LiEu2CuSb2 (space group No. 59) by DFT (r2SCAN) -> V/N 25.4 Å^3/atom
iron(III) selenide (Fe2Se3) (space group No. 63) by DFT (r2SCAN) -> V/N 25.5 Å^3/atom
CeNi6Si2 (space group No. 63) by DFT (r2SCAN) -> density ρ 7.36 g cm⁻³, cohesion energy 4.98 eV atom⁻¹, total density of states (TDOS) at EF 0.83 per eV per atom
SnRuSe (space group No. 31) by DFT (r2SCAN) -> magnetization M 0.00 Bohr magnetons per atom
rubidium aluminum molybdate (RbAlMo2O8) (space group No. 164) by DFT (r2SCAN) -> V/N 16.7 Å^3/atom
FeSeCl7 (space group No. 1) by r²SCAN+rVV10 -> splitting between majority- and minority-spin CBMs 0.00 eV
ReOsIr2 (space group No. 63), spin-restricted by DFT (PBE) -> formation energy per atom -0.16 eV atom⁻¹
KBeSb (space group No. 194) by r²SCAN+rVV10 -> V/N 27.2 Å^3/atom
K2Cr3Mo3Se6 (space group P-6) by DFT (r2SCAN) -> maximum local magnetic moment 1.35 μB, magnetization 0.00 T, energetic preference for ferromagnetism over the lowest-lying alternative ordering -5 meV per magnetic atom
TiNiSi-type MnNiSi by DFT (PBE) -> maximum local magnetic moment 2.68 μB, magnetization 0.91 T, absolute spin polarisation at the Fermi level 50 %, energetic preference for ferromagnetism over the lowest-lying alternative ordering 101 meV per magnetic atom [observed: saturation moment per atom = 0.773 μB (300 K, at 20 kOe)]
Rb2Na3TlSe4 (space group No. 134), spin-restricted by r²SCAN+rVV10 -> density ρ 4.18 g cm⁻³, cohesion energy 2.92 eV atom⁻¹
Li3TlHgSe3 (space group No. 17) by r²SCAN+rVV10 -> density ρ 6.12 g cm⁻³, energy above the convex hull of competing phases 47 meV/atom, cohesion energy 2.91 eV atom⁻¹
K2CoPdF6 (space group P4/mmm), element: Pd by r²SCAN+U+V -> mean Hubbard parameter U from r2SCAN linear-response calculations 5.23 eV, average intersite interaction V with the ligands from r2SCAN linear-response theory 1.58 eV
HgReCl6 (space group No. 5) by r²SCAN+rVV10 -> formation energy per atom -0.89 eV atom⁻¹
Ce4Co3Ir7B4 (space group R-3m) by DFT (r2SCAN) -> maximum local magnetic moment 0.75 μB, magnetization 0.04 T, absolute spin polarisation at the Fermi level 6 %
LiCu3ZrSe4 (space group No. 215) by DFT (r2SCAN) -> V/N 21.8 Å^3/atom
V2OBr2 (space group No. 139) by r²SCAN+rVV10 -> formation energy per atom -1.49 eV atom⁻¹
Na2LiSn2 (space group No. 88) by DFT (r2SCAN) -> V/N 24.0 Å^3/atom
CsFeO2 (space group I-42d) by r²SCAN+U+rVV10 -> formation energy per atom -1.79 eV atom⁻¹
Sc3Ni2Al3 (space group No. 63) by DFT (PBE) -> density ρ 3.94 g cm⁻³, energy above the convex hull of competing phases 53 meV/atom, cohesion energy 4.56 eV atom⁻¹, total density of states (TDOS) at EF 0.94 per eV per atom
GaSe (space group C2/m) by HSE06+D3 -> theoretical electronic band gap 2.46 eV [observed: GaSe (phase not stated): band gap = 2.0 eV]
Ni4MnO5 (space group R-3m) by hybrid DFT (HSE06) -> magnetization M 0.00 Bohr magnetons per atom
CoBe3 (space group No. 139) by DFT (r2SCAN) -> maximum local magnetic moment 0.90 μB, magnetization 0.00 T, absolute spin polarisation at the Fermi level 0.0 %, energetic preference for ferromagnetism over the lowest-lying alternative ordering -29 meV per magnetic atom
CuPS3 (space group C2221) by PBEsol, quasi-harmonic to first order -> direction-averaged linear CTE at 300 K from PBEsol 11.8 ppm/K, average linear thermal expansion coefficient from 300 to 1000 K calculated with PBEsol 12.9 ppm/K, average Grüneisen parameter at 300 K (PBEsol) 0.74, thermal pressure coefficient αK_T at 300 K (PBEsol) 1.38 MPa/K
Ca3ScPd12Ge2 (space group No. 11) by a learned potential, on a structure that the potential relaxed and DFT didn't -> MLIP-relaxed volume (no DFT relaxation) 17.25 Å^3/atom, formation energy from a machine-learning potential on its own relaxed structure without DFT relaxation -0.707 eV atom⁻¹, energy relative to competing phases from a machine-learning potential, on a geometry optimized with the potential but not with DFT 40 meV/atom
Co2VGa (space group No. 225) by DFT (PBE) -> magnetization M 0.50 Bohr magnetons per atom [observed: saturation moment per atom = 0.487 μB (at 4.2 or 5 K)]
LiHfIr2H6 (space group Fm-3m) by DFT (r2SCAN) -> density ρ 11.06 g cm⁻³, energy above the convex hull of competing phases 190 meV/atom, cohesion energy 3.87 eV atom⁻¹, total density of states (TDOS) at EF 0.16 per eV per atom
luberoite (Pt5Se4) by DFT (r2SCAN) -> V/N 18.8 Å^3/atom [observed: volume = 18.35 Å³/atom (diffraction)]
Tl2CuMnCl6 (space group No. 128) by r²SCAN+U -> formation energy per atom -1.20 eV atom⁻¹
RbLiMnO2 (space group Amm2) by DFT (r2SCAN) -> maximum local magnetic moment 3.66 μB, magnetization 0.00 T, energetic preference for ferromagnetism over the lowest-lying alternative ordering -152 meV per magnetic atom
BaGaGeH (space group P3m1) by DFT (PBE) -> formation energy per atom -0.51 eV atom⁻¹
CsZn2F5 (space group I41md) by DFT (PBE) -> magnetization M 0.00 Bohr magnetons per atom